With MS1, we obtain for the (001) face of scheelite lutetium niobate (8.1 Å film) an electron affinity of 3.41 eV.
Calculations on CrCo [#51] with r²SCAN-L yield a density of electronic states g(E) within roughly 0.2 eV on either side of the Fermi level of 1.096 states/eV per atom and a Fermi-surface average of vF of 2.998 10⁵ m/s.
Calculations on neutral antisite selenium on the platinum sublattice (Se_Pt) (next to 3 Se and 3 Te) in PtSeTe [#164] (36-atom cell) with HSE06+D3(BJ) yield a density of electronic states g(E) within roughly 0.4 eV on either side of the Fermi level of 0.260 states/eV per atom.
Calculations on SrZrPd2 [P4/mmm] with GGA-PBEsol yield a c13 of 49.02 GPa, a c33 of 132.9 GPa, a c44 of 24.34 GPa, a VRH Poisson's ratio of 0.329, a longitudinal wave velocity of the polycrystalline aggregate of 4.012 km/s and a polycrystalline shear wave velocity of 2.024 km/s.
With r²SCAN+SOC, we obtain for the (001) surface of Ca5Pt2 [C2/c] (3.7 Å film) a calculated bandgap of 0.00 eV.
Calculations on the (11-20) face of BaGaGeH [#156] (8.6 Å film) with GGA-PBEsol yield a calculated lowest direct bandgap of 0.650 eV.
Calculations on rhombohedral LaNiO3 with r²SCAN yield a net magnetization of 0.20 μB/atom.
Calculations on PdCo3SiGe3 [#8] with HSE yield a density of electronic states g(E) within roughly 0.4 eV on either side of the Fermi level of 0.289 states/eV per atom.
Calculations on a lithium dopant on an iridium site (Li_Ir) in CsCl-type IrAl (1 in 16) with GGA-PBEsol yield a density of electronic states g(E) within roughly 0.4 eV on either side of the Fermi level of 0.187 states/eV per atom.
Calculations on neutral antisite vanadium on the palladium sublattice (site 5 of 5) in VPd14Ga [#123] (32-atom cell) with r²SCAN yield a density of electronic states g(E) within roughly 0.4 eV on either side of the Fermi level of 0.903 states/eV per atom.
With optB86b-vdW, we obtain for a titanium dopant on a scandium site (Ti_Sc) in Mg2ScPd [#63] (1 in 6) (remark: doubtful: it includes the strain energy of another functional's geometry) a substitutional energy of 1.17 eV.
Calculations on a two-dimensional crystal of Ca2HgBr6 [#12] (4 layers) with HSE06+D3(BJ) yield an E_vac − E_VBM of 7.86 eV.
With HSE, we obtain for a scandium dopant on a titanium site (Sc_Ti) in TiNi2Si6 [#164] (1 in 4) a substitutional energy of -0.27 eV.
With GGA-PBEsol, we obtain for Mg2YAu [#63] a lowest zone-centre optic mode frequency (negative when imaginary) of 61.57 cm⁻¹.
Calculations on Ba3SiI2 [#70] with r²SCAN yield a mean atomic volume of 44.6 A^3/atom. In the lab, it shows a volume of 43.50 Å³/atom (diffraction).
Calculations on TaRuCo [#194] with PBEsol+DMFT yield a largest local d moment surviving at long times in the paramagnet of 0.106 μ_B, a largest instantaneous d-electron local moment of 1.489 μ_B and a m*/m_band of 1.213.
With LDA, we obtain for a manganese dopant on a cobalt site (Mn_Co) in Co2Al3 [#139] (1 in 10) (remark: doubtful: it includes the strain energy of another functional's geometry) a substitutional energy of 1.44 eV.
With HSE, we obtain for the (010) face of IrCo5Al6 [#65] (18.2 Å film) a density of electronic states g(E) within roughly 0.2 eV on either side of the Fermi level of 0.216 states/eV per atom.
Calculations on LiTa3O8 [P21/c] with r²SCAN yield a formation enthalpy of -3.04 eV/atom.
With r²SCAN, we obtain for YSb7 [#8] (middle pair) a minimum Y–Y separation of 4.524 Å.
Calculations on a (11-20)-oriented film of YPd2Sb (about 11 Å thick (on the ordered crystal's own axes)) with BLYP yield a work function Φ of 3.50 eV.
Calculations on a zirconium dopant on a niobium site (Zr_Nb) in HfNbMn2 [#123] (1 in 8) with r²SCAN+rVV10 (remark: doubtful) yield a net spin magnetic moment per cell of 5.11 μ_B.
Calculations on Sr2GaGeN [#11] with GGA-PBEsol yield a mean atomic volume of 22.8 A^3/atom.
With HSE, we obtain for Hf3Zr2C2N3 [#107] a density of electronic states g(E) within roughly 0.4 eV on either side of the Fermi level of 0.211 states/eV per atom.